First-principles data

Within GGA-PBEsol, R8 silicon (R-3) (+1% uniaxial strain along [0001]) is found to have an atomic volume of 17.9 Å3/atom. Measurements on unstrained Si (Fd-3m) find a volume of 20.02 Å³/atom (diffraction).
intermetallic Sr2Hg4CdIn (R-3m) (+1.6% uniaxial strain along [1-100]) was studied in vdW-DF-cx, where its atomic volume equals 24.9 Å3/atom.
Al8NAs4Sb3 (P3m1) was studied in LDA, where its atomic volume equals 22.8 Å3/atom.
Within GGA-PBE, mercury zinc telluride (Hg3ZnTe4) (P-4m2) is found to have an atomic volume of 34.7 Å3/atom.
Within vdW-DF2, Li2CdZnF6 (R3) (-0.5% biaxial strain in the (11-20) plane) is found to have an atomic volume of 11.7 Å3/atom.
Within LDA, Sn6S5Se (Amm2) is found to have an atomic volume of 23.0 Å3/atom.
Within GGA-PBEsol, ScSn2TaO6 (Pmm2) is found to have an atomic volume of 13.6 Å3/atom.
TiW (Cmmm) was studied in r²SCAN, where its atomic volume equals 16.0 Å3/atom.
palladium nickel germanide (PdNiGe2) (Pmn2_1) (+0.75% biaxial strain in the (001) plane) was studied in SevenNet-l3i5 (machine-learned potential), where its atomic volume equals 15.2 Å3/atom.
Within GGA-PBEsol, Hf2SnGeO8 (Immm) is found to have an atomic volume of 11.7 Å3/atom.
Within PW91, Na3Cl2Br (P-6m2) (+1.5% biaxial strain in the (0001) plane) is found to have an atomic volume of 25.1 Å3/atom.
Within SevenNet-0 (machine-learned potential), scandium bismuth aluminum oxide (Sc2BiAlO6) (R3) (-2% uniaxial strain along [0001]) is found to have an atomic volume of 12.0 Å3/atom.
Within GGA-PBE, intermetallic PtAgCuAl (Pmmm) (+3.6% uniaxial strain along [001]) is found to have an atomic volume of 15.0 Å3/atom.
3R-CuRhO2 (+1.2% biaxial strain in the (0001) plane) was studied in PET-OMAD-S (machine-learned potential), where its atomic volume equals 11.7 Å3/atom. In experiments on unstrained CuRhO2 (R-3m), the volume is 11.71 Å³/atom (diffraction).
Within PET-OMat-S (machine-learned potential), intermetallic ScTaAl2 (Pmn2_1) is found to have an atomic volume of 18.8 Å3/atom.
Mn3Cd3O8 (C2/m) (-0.75% uniaxial strain along [010]) was studied in MACE-MPA-0 (machine-learned potential), where its atomic volume equals 12.8 Å3/atom.
barium strontium zirconium oxide (BaSrZr2O6) (Amm2) was studied in PBE+U, where its atomic volume equals 14.8 Å3/atom.
Ba2PbSnO6 (P4/mmm) (-0.5% uniaxial strain along [110]) was studied in PET-OMAD-S (machine-learned potential), where its atomic volume equals 14.9 Å3/atom.
hafnium tantalum silicide (Hf3Ta5Si8) (Pm) was studied in WC, where its atomic volume equals 15.7 Å3/atom.
GeSi3 (P3m1) (-2.4% biaxial strain in the (0001) plane) was studied in GFN1-xTB (tight binding), where its atomic volume equals 21.7 Å3/atom.
Within MACE-MPA-0+D3(BJ) (machine-learned potential), double perovskite Ba2GdSbO6 is found to have an atomic volume of 15.4 Å3/atom.
Within SevenNet-0 (machine-learned potential), scandium indium nitride (ScInN2) (R-3m) (-0.75% uniaxial strain along [0001]) is found to have an atomic volume of 12.1 Å3/atom.
15R-zinc sulfide (+1% uniaxial strain along [1-100]) was studied in Stillinger-Weber (force field), where its atomic volume equals 19.8 Å3/atom. Experiment gives unstrained ZnS (15-layer polytype, R3m) a volume of 19.85 Å³/atom (diffraction).
gamma-CuBr (F-43m) (+2% biaxial strain in the (111) plane) was studied in GGA-PBEsol, where its atomic volume equals 22.4 Å3/atom. In the lab, unstrained CuBr (F-43m) shows a volume of 23.03 Å³/atom (diffraction).
Within GGA-PBEsol, Cs2PtI6 (Fm-3m) is found to have an atomic volume of 39.8 Å3/atom. Measurements on it find a volume of 38.59 Å³/atom (diffraction).
SnSi3 (R3m) was studied in optB88-vdW, where its atomic volume equals 24.0 Å3/atom.
Cd3S2Se (P3m1) was studied in GGA-PBE, where its atomic volume equals 27.2 Å3/atom.
Hf2SiO (R-3m) was studied in GGA-PBEsol, where its atomic volume equals 15.0 Å3/atom.
Within GGA-PBEsol, cubic germanium telluride (Fm-3m) is found to have an atomic volume of 25.8 Å3/atom. In the lab, it shows a volume of 26.81 Å³/atom (diffraction).
half-Heusler IrMnSb (F-43m) (+1.5% biaxial strain in the (111) plane) was studied in GGA-PBEsol, where its atomic volume equals 18.5 Å3/atom.
PbS2 (lead(IV) sulfide) (I4/mcm) (-0.5% biaxial strain in the (100) plane) was studied in r²SCAN, where its atomic volume equals 23.7 Å3/atom.
Within GGA-PBE, intermetallic CoAgGa (P3m1) (spins alternating (0001) planes) is found to have an atomic volume of 14.8 Å3/atom.